[r²SCAN] Cd3F2Cl4 in I4/mmm: volume = 27.3 Å³ per atom
[LDA] SnSi2CGe2 in Imm2: volume = 18.3 Å³ per atom
[LDA] vanadium(IV) oxide(R): volume = 9.3 Å³ per atom; vs measured: volume 9.77 Å³/atom (diffraction)
[revTPSS] SnSi3 in P3m1: volume = 23.5 Å³ per atom
[PET-OMAD-S (machine-learned potential)] InAlSb2 in I-42d: volume = 31.7 Å³ per atom
[PBE] InGaP2 in P3m1: volume = 23.6 Å³ per atom
[PET-OMat-S (machine-learned potential)] LaNi2SiGe in Fmm2: volume = 16.9 Å³ per atom
[PET-OMAD-S (machine-learned potential)] AlGaIn2As3P in Cm: volume = 24.7 Å³ per atom
[PBEsol] Ni6Pd6CoFeV2 in I-42m: volume = 12.4 Å³ per atom
[SevenNet-l3i5 (machine-learned potential)] ZnCl2 in Pna21 (remark: doubtful: it relaxed to a cell whose proportions differ from the given one's by over 8%): volume = 29.8 Å³ per atom; vs measured: ZnCl2 (P21/c): volume 25.10 Å³/atom (diffraction)
[LDA] zinc-blende Si0.5Ge0.5: volume = 20.6 Å³ per atom
[MACE-MPA-0 (machine-learned potential)] TiNb in Pm-3m: volume = 17.6 Å³ per atom
[SevenNet-0 (machine-learned potential)] TiZrHfGeO8 in P2: volume = 12.9 Å³ per atom
[PBEsol] α-cristobalite silicon dioxide in P4_12_12: volume = 14.9 Å³ per atom; vs measured: volume 14.40 Å³/atom (338 K, diffraction)
[MACE-MPA-0 (machine-learned potential)] GaAl2GdO6 in Cm: volume = 11.9 Å³ per atom
[Stillinger-Weber (force field)] ordered Zn0.5Hg0.5Te in R3m: volume = 30.9 Å³ per atom
[PBE] TiHf3CN3 in P4mm: volume = 11.5 Å³ per atom
[PBEsol] Ge4SnSiN8 in Pm: volume = 12.8 Å³ per atom
[EAM (force field)] MoWTa in Cmmm: volume = 16.4 Å³ per atom
[PBE] AlGaIn2Se4S2 in P1: volume = 22.8 Å³ per atom
[PET-MAD-S 1.6 (machine-learned potential)] NbWC2 in P4/mmm: volume = 10.8 Å³ per atom
[PET-OMat-S (machine-learned potential)] MoWTaP3 in Amm2: volume = 15.0 Å³ per atom
[RPBE] PbSiGe2 in Cm: volume = 28.5 Å³ per atom
[rev-vdW-DF2] carbon in Fmmm: volume = 8.8 Å³ per atom; vs measured: volume 8.74 Å³/atom (diffraction)